Computed values

Formula; Space group; Case; Theory; Result; observed
Rh2VSi; I4/mmm; -; PBE; energy change from FM to the most stable non-FM ordering 10 meV per magnetic atom; -
nickel monophosphide; No. 36; -; PBE; volume per atom 13 Å³ per atom; NiP (Pbca): volume = 12.72 Å³/atom (diffraction)
copper(II) chloride; No. 58; -; r2SCAN+D4; computed VBM–CBM gap 1.1 eV; -
Pb2NiTeO6; No. 12; -; r2SCAN; "largest atomic magnetic moment 1.66 μ_B; saturation magnetisation μ_0M_s 0.00 T; energy change from FM to the most stable non-FM ordering -32 meV per magnetic atom"; -
KTlAl2O4; No. 166; -; r2SCAN; computed minimum direct band gap 3.26 eV; -
AgCdBS3; No. 20; -; r2SCANh; heat of formation -0.5 eV per atom; -
CaScMoO4; No. 74; -; HSE06; heat of formation -2.8 eV per atom; -
CrB2O4; P21/c; double counting: following, kelvin: 600; PBEsol+DMFT at 600 K; "smaller of the magnetic-ion shares of the valence and conduction band edge states in DMFT, taken as 0 when no gap exists or a wide band sets it 65 %; site-averaged persistent magnetic moment μ_Cr in DMFT 3.9 μ_B"; -
NbMnSi; No. 189; -; r2SCAN; net spin moment 0.0 μ_B/atom; -
Be4ZrN4; No. 10; -; r2SCAN; volume per atom 9 Å³ per atom; -
Pa3Sn4; No. 220; -; PBEsol; "density ρ 10.47 g/cm3; density of states at the Fermi level 1.56 per eV per atom"; -
LiMg2AlS4; No. 31; -; PBE; computed VBM–CBM gap 3.8 eV; -
Cd3MnTe4; No. 31; -; r2SCAN+rVV10; heat of formation -0.5 eV per atom; -
NaBiCd2F8; No. 139; -; r2SCAN; heat of formation -2.6 eV per atom; -
MnRuF7; No. 156; -; r2SCAN+U; volume per atom 16 Å³ per atom; -
LiAgZnF6; P-31c; -; r2SCAN; "density ρ 4.79 g/cm3; cohesive energy per atom 3.33 eV per atom"; -
mu-Nb6Co7; No. 166; -; PBE; net spin moment 0.0 μ_B/atom; -
TiVNi2Ga2; P63/mmc; -; PBE; heat of formation -0.4 eV per atom; -
CoFe3Al2O8; No. 44; start: HSE06; DFT (HSE06); HSE06 generalized Kohn–Sham gap underlying the G₀W₀ calculation 1.27 eV; -
VAsO4; I41md; -; r2SCAN+U; "largest atomic magnetic moment 1.45 μ_B; saturation magnetisation μ_0M_s 0.00 T; energy change from FM to the most stable non-FM ordering -6 meV per magnetic atom"; -
Na2ZnSiS4; Pc; -; r2SCAN; optical dielectric constant calculated with r2SCAN 4.19; -
KSi2BO6; No. 146; -; DD-r2SCANH; Eg^dir − Eg (DD-r2SCANH) 0.04 eV; -
FeZr2O5; No. 63; -; PBE; heat of formation -2.7 eV per atom; -
Sr2Ta2O7; Cmc21; -; PBEsol; net spin moment 0.0 μ_B/atom; -